Experiment gives unstrained CsK2ScP2O8 (P-3m1) a volume of 14.72 Å³/atom (293 K, diffraction). HSE06 predicts that CsK2ScP2O8 in P-3m1 (-1.2% uniaxial strain along [11-20]) has a volume per atom of 15 Å³/atom. HSE06 predicts that monoclinic Sc2Pd2Zn in C2/m has a N(E) within ~0.4 eV of EF of 0.504 states/eV per atom. PBEsol predicts that rhombohedral Ti2Ge5C7 in R3m (biaxial ε∥ = -2.4%, (0001) plane) (remark: doubtful) has a low-frequency dielectric constant of 16. r2SCAN predicts that hexagonal K2ZrH6 in P-62m has a density ρ of 2.519 g/cm3, a ⟨dNN⟩ of 2.160 Å, a cell length a of 6.349 Å, a lattice parameter c of 3.313 Å and an average Zr-site bond length (9 nearest neighbors) of 2.044 Å. MACE-MPA-0 (machine-learned potential) predicts that trigonal CdSnSeO6 in P312 has a single-crystal elastic constant C44 of 27.06 GPa, a VRH Poisson's ratio of 0.329, a longitudinal acoustic velocity (polycrystalline average) of 5.261 km/s, a transverse elastic wave velocity in the polycrystal of 2.654 km/s and a ΘD (elastic) of 379.9 K. r2SCAN predicts that MgCdZn3S5 in R3m (remark: without LO-TO splitting) has an ω_max(Γ) of 398 cm^-1. PBEsol gives rhombohedral HfNbC2 in R-3m (biaxial ε∥ = +3%, (11-20) plane) a dimensionless electron–phonon coupling λel-ph of 0.675 and an electron mean free path (EMFP) at 300 K of 4.458 nm. EV93 predicts that orthorhombic Rb2CdI3Cl in Immm (at the lattice parameters of Rb2MgI3Cl) has a direction-averaged optical dielectric constant of 3.402 and a polarization-averaged long-wavelength refractive index of 1.845.